First-principles data

Q: What does r2SCAN+rVV10 give for a substitutional As impurity at the Ge site (As_Ge) in Ti₄GeC₃ (P4̄3m) (1/4 substitution) (remark: doubtful: it includes the strain energy of another functional's geometry)?
A: The substitution energy is -2.09 eV.

Q: What does r2SCAN meta-GGA give for a substitutional Sb impurity at the Sn site (Sb_Sn) in SnAu₅ (R32) (1/4 substitution) (remark: doubtful)?
A: The substitution energy is 0.37 eV.

Q: What does rev-vdW-DF2 give for Sn₂TiS₃Se₃ (P3m1)?
A: The formation energy is -0.67 eV/atom.

Q: What does optB88-vdW give for a 2D sheet of platinum diselenide (PtSe₂)?
A: The ionization energy is 5.95 eV.

Task: estimate the MACE-MPA-0+D3(BJ) (machine-learned potential) result for La2SO6 (C2/c).
Answer: volume 13.6 Å³/atom

Q: What does GGA-PBEsol give for TiHf₃O₈ (I4̄2m)?
A: The highest zone-centre vibration of the computed cell is 737.6 cm⁻¹.

Task: estimate the GGA-PBEsol result for a (001) surface slab of indium (In) (approximately 12 Å thick, with Sc on the outermost In sites).
Answer: theoretical band gap 0.00 eV

Task: estimate the GGA-PBE result for AlGa₃P₃As (010) (Cm) (5.9 Å thick layer).
Answer: mean distance to the nearest neighbour 2.375 Å, distance between the film's outermost nuclei 4.522 Å and shortest distance between two atoms 2.337 Å

Task: estimate the rev-vdW-DF2 result for a neutral Hf interstitial (Hfᵢ) in FeB-type hafnium monosilicide (simulation box of 32 atoms).
Answer: density of states within about 0.4 eV of the Fermi level 0.398 states/eV per atom

Task: estimate the PET-OMat-S (machine-learned potential) result for Ni₈PdPtCo₂ (Pm).
Answer: bulk modulus 194 GPa

Q: What does GGA-PBEsol give for AlGaP₂ (100) (P4̄m2) (13.6 Å thick layer)?
A: The ionization energy is 5.46 eV.

Task: estimate the GGA-PBE result for a (110) surface slab of V₂CB (~8 Å thick ({100} of the parent cubic lattice), outermost V replaced by Cr) (remark: doubtful).
Answer: net magnetic moment 0.04 μB/atom

Task: estimate the GGA-PBE result for Ni₅PtFeMn (P4/mmm).
Answer: density of states within about 0.4 eV of the Fermi level 0.857 states/eV per atom, spin polarisation near the Fermi level -23.76 % and largest spin moment on one atom 3.227 μB

Task: estimate the r2SCAN meta-GGA result for Zr₂Sr₃BaO₈ (Amm2).
Answer: formation energy -3.42 eV/atom

Task: estimate the MACE-MPA-0 (machine-learned potential) result for Al₂PAs (112̄0) (R3̄m) (9.1 Å thick layer).
Answer: surface energy 0.74 J/m2

Q: What does GGA-PBEsol give for barium pernitride (BaN₂) (C2/c)?
A: The density of states within about 0.2 eV of the Fermi level is 0.461 states/eV per atom.

Q: What does HSE06 hybrid DFT give for YLaP₂O₈ (I4̄m2) (remark: doubtful: it includes the strain energy of another functional's geometry)?
A: The energy of mixing from YPO4 and LaPO4 in the I41/amd structure is 23.30 meV/atom.

Q: What does GGA-PBE give for Pt2Co2Cu11Ni (I4/mmm)?
A: The formation energy is 0.02 eV/atom.

Q: What does GGA-PBE give for rhombohedral germanium telluride (112̄0) (6.3 Å thick layer)?
A: The electron affinity is 4.31 eV.
Measurements on GeTe (R3m) find an electron affinity of 4.2 eV (2e+20 carriers per cm³, from Al-Al2O3-GeTe junction, tunnelling).

Task: estimate the PET-MAD-S 1.6 (machine-learned potential) result for HfPb2Si3N8 (C2).
Answer: volume 12.6 Å³/atom

Task: estimate the rVV10 result for a sheet of ZnI2 (P42/nmc) (2 layers).
Answer: cleavage energy 0.28 J/m2

Task: estimate the DFT-LDA result for the (110) surface of FePt2Hg (P4/mmm) (8.1 Å film) (remark: doubtful: it includes the strain energy of another functional's geometry).
Answer: surface energy 2.27 J/m2

Q: What does PBEsol+D3 give for the (0001) surface of beta-Sn3N4 (P63/m) (6.9 Å film)?
A: The ionization energy is 5.69 eV.
Experiment gives Sn3N4 (Fd-3m) an ionisation energy of 5.9 eV (film).

Task: estimate the GGA-PBE result for a substitutional Ag impurity at the Ni site (Ag_Ni) in Ni₄Fe (C2/m) (1/24 substitution).
Answer: density of states within about 0.4 eV of the Fermi level 1.142 states/eV per atom, spin polarisation near the Fermi level -61.61 %, net spin moment of the cell 30.84 μB and largest spin moment on one atom 2.829 μB

Q: What does DFT-LDA give for SnGaPt₆ (P4/mmm)?
A: The density of states within about 0.4 eV of the Fermi level is 0.448 states/eV per atom.

Task: estimate the rev-vdW-DF2 result for a 2D sheet of CdCl2-type nickel chloride (R3̄m) (4-layer-thick film).
Answer: ionization energy 6.64 eV

Task: estimate the optB86b-vdW result for a substitutional Co impurity at the Pd site (Co_Pd) in palladium diselenide (PdSe₂) (Pa3̄) (Co doping level: 12.5%).
Answer: density of states within about 0.4 eV of the Fermi level 0.595 states/eV per atom

Task: estimate the PBE+D3(BJ) result for Bi3SbTe6 (Pm).
Answer: theoretical smallest direct gap 0.196 eV

Task: estimate the DFT-LDA result for InAl₃N₄ (Pmmm).
Answer: density 5.656 g/cm³, mean distance to the nearest neighbour 2.033 Å, lattice constant a 2.941 Å, lattice constant b 4.219 Å, lattice constant c 5.957 Å and mean distance from Al to its 6 nearest neighbours 2.074 Å

Task: estimate the GGA-PBE result for a neutral S vacancy (next to 2 Mo and 1 Re) in a sheet of MoReS4 (36-atom cell, from the pure elements) (remark: doubtful: it includes the strain energy of another functional's geometry).
Answer: formation energy 0.97 eV

Task: estimate the r2SCAN meta-GGA result for a substitutional N impurity at the O site (N_O) in titanium dioxide-II (Pbcn) (1/16 substitution) (remark: doubtful: it includes the strain energy of another functional's geometry).
Answer: substitution energy 5.03 eV

Q: What does DFT-LDA give for Co substituting for Bi (site 1 of 5) in Bi5SbSe3Te3 (P3m1) (6.67% Co) (remark: doubtful)?
A: The theoretical gap between filled and empty levels is 0.104 eV.